Calculated properties

RPBE predicts that NaVSe₂ [No. 166] has a net magnetic moment μ of 0.50 μ_B/atom. DFT-PBEsol gives YScN2 [I41/amd] a mean atomic volume of 12.8 Å^3/atom. LAK predicts that NbTiC₂ [No. 166] has a mean atomic volume of 11.1 Å^3/atom. PBE0 predicts that rhombohedral LaAlO₃ [No. 167] (+2.25% uniaxial strain along [11-20], other dimensions held) has a calculated direct band gap of 6.040 eV. Experimentally, unstrained LaAlO3 (R-3c) has a band gap of 5.6 eV (single crystal, optical measurement). optB86b-vdW gives NiZnGa₂ [No. 164] a DOS(EF) of 0.519 states/eV per atom and a mean carrier speed at the Fermi energy of 7.778 10⁵ m/s. PBE+D3(BJ) gives InGaAl₂P₄ [No. 6] a calculated direct band gap of 1.324 eV. DFT (LDA) gives a sheet of Hg₃AsSe₄I (+2% biaxial strain in its plane) a total energy per atom referenced to zero strain of 4.241 meV per atom and an average in-plane stress (tensile positive) of 0.585 N/m. DFT-PBE predicts that a sheet of GdYBr₆ (-0.5% biaxial strain in its plane) has an ionization energy of 7.54 eV. r²SCAN+SOC gives rock-salt ScSb [No. 225] a mean atomic volume of 25.4 Å^3/atom. Experiment gives it a volume of 24.87 Å³/atom (diffraction). DFT-PBE gives Ca₂FeTaO₆ [No. 123] a mean density of states in a window of roughly ±0.2 eV centred on EF of 0.289 states/eV per atom, a spin polarization near the Fermi level of -54.00 % and a largest single-site spin moment (m_max) of 2.385 μB. DFT (LDA) gives LaNi₂ [No. 191] a mean density of states in a window of roughly ±0.2 eV centred on EF of 1.100 states/eV per atom and a mean carrier speed at the Fermi energy of 2.194 10⁵ m/s. DFT-PBE predicts that Rb₂S [No. 62] has a ΔE relative to Fm-3m of 28.58 meV per atom.